Simulation summary

At the GGA-PBEsol level, trigonal cesium technetium fluoride Cs₂TcF₆ in P3̄m1, No. 164 shows a volume per atom of 18 Å³ per atom. Measurements on Cs2TcF6 (P-3m1) find a volume of 18.66 Å³/atom (200 K, diffraction).
According to rev-vdW-DF2, Zn substituting for Al (next to 3 Al, 8 Ru and 3 Ti) in monoclinic Ti₂Ru₄PtAl₃ intermetallic in Cm, No. 8 (1 in 9) (remark: doubtful: it includes the strain energy of another functional's geometry) has a substitution energy of 1.6 eV.
At the HSE level, alpha-cadmium diphosphide shows an a of 9.936 angstrom, a b of 5.441 angstrom and a c of 5.209 angstrom. In the lab, it shows a = 9.9, b = 5.408, c = 5.171 Å (diffraction, on the paper's own axes).
According to EAM (force field), monoclinic Co₃Cu₂NiAl₆ intermetallic in Pm, No. 6 has a volume per atom of 13 Å³ per atom.
At the HSE level, the (110) surface of Hg2SSe in I-42d (8.5 Å film) shows an E_vac − E_CBM of 4.5 eV.
At the GGA-PBEsol level, a neutral vacancy on the Fe sublattice in hexagonal iron cobalt silicide FeCoSi in P6̄2m, No. 189 (27-atom cell) shows a density of states N(E) averaged over approximately EF ± 0.4 eV of 0.908 states/eV per atom, a spin polarization near EF of -47.76 %, a cell spin magnetic moment of 22.07 μB and a largest single-site spin moment (m_max) of 2.468 μB.
At the HISS level, a (100) film of Fr2SnI4 (about 9 Å thick (on the ordered crystal's own axes)) shows a calculated bandgap energy of 1.8 eV.
According to HSE, the trigonal yttrium iridium oxide YIr₂O₆(112̄0) surface in P3̄1m, No. 162 (5.2 Å film) (remark: not the ground state) has a largest single-site spin moment (m_max) of 0.665 μB.
According to HSE, A15 PtCr₃ in Pm3̄n, No. 223 has a density of states N(E) averaged over approximately EF ± 0.4 eV of 1.063 states/eV per atom.
According to HSE, orthorhombic GaIn₃Sb₂As₂ in Amm2, No. 38 has an E_f of -0.2 eV atom⁻¹.
At the HSE level, orthorhombic Ca₂Ag₄Zn₃Al intermetallic in C222, No. 21 (remark: doubtful) shows a density of states N(E) averaged over approximately EF ± 0.4 eV of 0.343 states/eV per atom.
At the r²SCAN level, a neutral vacancy on the Co sublattice in rhombohedral Ag₃CuCo₂Sn₂ intermetallic in R3̄m, No. 166 (32-atom cell) (remark: doubtful) shows a cell spin magnetic moment of 10.14 μB.
At the GGA-PBEsol level, a neutral Ta vacancy in TaRu3 in P63/mmc (24-atom cell) shows a density of states N(E) averaged over approximately EF ± 0.4 eV of 1.132 states/eV per atom.
According to mBEEF, monoclinic Hf₃S₂Se₂Te₂ in C2, No. 5 has a me* of 0.51 mₑ.
According to GGA-PBEsol, monoclinic AuCsTe₂Se in C2/c, No. 15 has a me* of 0.17 mₑ.
According to MEAM (force field), the cubic vanadium metal(001) surface in Fd3̄m, No. 227 (8.0 Å film) has a surface energy per unit area of 2.6 J m-2. In experiments on V (bcc, Im-3m), the mean surface energy is 2.5 J/m².